Computed values

orthorhombic CoFeMnNi9 [#38] | PET-OMat-S (machine-learned potential) (remark: without LO-TO splitting) | highest zone-center phonon frequency 285 cm⁻¹
trigonal AuCl6Cs2Sc [#164] | PET-OMat-S (machine-learned potential) (remark: without LO-TO splitting) | highest zone-center phonon frequency 266 cm⁻¹
hexagonal AsPRb6 [#187] | PET-OMat-S (machine-learned potential) (remark: without LO-TO splitting) | highest zone-center phonon frequency 129 cm⁻¹
hexagonal As3GaY2 [#187] | PET-MAD-S 1.6 (machine-learned potential) (remark: without LO-TO splitting) | highest zone-center phonon frequency 217 cm⁻¹
hexagonal BGaNP [#187] | PBE+D3 (remark: without LO-TO splitting) | highest zone-center phonon frequency 966 cm⁻¹
Ga6AlN2As5 [Cm] | GFN1-xTB (tight binding) (remark: without LO-TO splitting) | highest zone-center phonon frequency 493 cm⁻¹
tetragonal NiRu [#123] | PET-OMat-S (machine-learned potential) (remark: without LO-TO splitting) | highest zone-center phonon frequency 231 cm⁻¹
monoclinic AlGa2In3P6 [#5] | PET-OMat-S (machine-learned potential) (remark: without LO-TO splitting) | highest zone-center phonon frequency 396 cm⁻¹
ZrN [Fm-3m], on the lattice of TiN | GGA-PBE (remark: without LO-TO splitting) | highest zone-center phonon frequency 710 cm⁻¹
alpha-gallium(III) nitride, (0001) biaxial strain, ε = +0.75% | GGA-PBE (remark: without LO-TO splitting) | highest zone-center phonon frequency 651 cm⁻¹ [observed: unstrained GaN (P63mc): highest zone-centre phonon = 692 cm⁻¹ (300 K, inelastic x-ray scattering)]
tetragonal HfO8Si2Zr [#119], at 12 GPa | MACE-MPA-0 (machine-learned potential) (remark: without LO-TO splitting) | highest zone-center phonon frequency 1030 cm⁻¹ [observed: HfO8Si2Zr (alloy, I41/amd) at ambient pressure: highest zone-centre phonon = 1014 cm⁻¹ (Raman spectroscopy)]
cubic Nb3Ta [#223], in the TaMo3 lattice | GGA-PBEsol (remark: without LO-TO splitting) | highest zone-center phonon frequency 247 cm⁻¹
cubic TlI (thallous iodide) [#216] | GGA-PBE (remark: without LO-TO splitting) | highest zone-center phonon frequency 60 cm⁻¹ [observed: TlI (CsCl type, Pm-3m): zone-centre TO phonon = 52 cm⁻¹]
Pb6SSe3Te2 [P3m1] | MACE-MPA-0 (machine-learned potential) (remark: without LO-TO splitting) | highest zone-center phonon frequency 212 cm⁻¹
trigonal STeZn2 [#156], at 1.5 GPa | GGA-PBE (remark: without LO-TO splitting) | highest zone-center phonon frequency 291 cm⁻¹
tetragonal Al3As2P [#119] | GGA-PBE (remark: without LO-TO splitting) | highest zone-center phonon frequency 416 cm⁻¹
tetragonal O4PaY [#141], (001) biaxial strain, ε = +1.5% | r²SCAN (remark: without LO-TO splitting) | highest zone-center phonon frequency 653 cm⁻¹
rhombohedral CMoNZr [#160] | MACE-MPA-0 (machine-learned potential) (remark: without LO-TO splitting) | highest zone-center phonon frequency 459 cm⁻¹
cubic cadmium(II) selenide [#216], at 4 GPa | GGA-PBEsol (remark: without LO-TO splitting) | highest zone-center phonon frequency 187 cm⁻¹ [observed: CdSe (zincblende, F-43m) at ambient pressure: zone-centre TO phonon = 169 cm⁻¹ (300 K)]
Al2ScInN4 [R3m] | PET-OMAD-S (machine-learned potential) (remark: without LO-TO splitting) | highest zone-center phonon frequency 711 cm⁻¹
B2 nickel monoaluminide [#221], (001) biaxial strain, ε = +0.5% | MACE-MPA-0 (machine-learned potential) (remark: without LO-TO splitting) | highest zone-center phonon frequency 273 cm⁻¹
hexagonal Al2B2N3P [#187] | PBE+D3(BJ) (remark: without LO-TO splitting) | highest zone-center phonon frequency 1166 cm⁻¹
trigonal AuCoSn2 [#164] | GGA-PBEsol (remark: without LO-TO splitting) | highest zone-center phonon frequency 230 cm⁻¹
rhombohedral ZnSiN2 (zinc silicon nitride) [#160] | PBEsol+D3 (remark: without LO-TO splitting) | highest zone-center phonon frequency 1018 cm⁻¹
rhombohedral BrKLaN [#160], (11-20) biaxial strain, ε = +0.8% | GGA-PBEsol (remark: without LO-TO splitting) | highest zone-center phonon frequency 369 cm⁻¹
hexagonal BaBiHg [#187] | GGA-PBE (remark: without LO-TO splitting) | highest zone-center phonon frequency 100 cm⁻¹
CdHgTe2 [P3m1], +1.5% biaxial strain in the (0001) plane | PET-MAD-S 1.6+D3(BJ) (machine-learned potential) (remark: without LO-TO splitting) | highest zone-center phonon frequency 144 cm⁻¹
trigonal Al3GaIn2Sb6 [#156] | PET-OMat-S (machine-learned potential) (remark: without LO-TO splitting) | highest zone-center phonon frequency 306 cm⁻¹
cubic GaMg3P [#221] | GGA-PBEsol (remark: without LO-TO splitting) | highest zone-center phonon frequency 483 cm⁻¹
cubic CuInNiSn [#216] | PET-OMat-S (machine-learned potential) (remark: without LO-TO splitting) | highest zone-center phonon frequency 147 cm⁻¹
rhombohedral Cd4KP3 [#166], (0001) biaxial strain, ε = -1.5% | GGA-PBEsol (remark: without LO-TO splitting) | highest zone-center phonon frequency 279 cm⁻¹
hexagonal CoCu3 [#187] | MACE-MPA-0 (machine-learned potential) (remark: without LO-TO splitting) | highest zone-center phonon frequency 238 cm⁻¹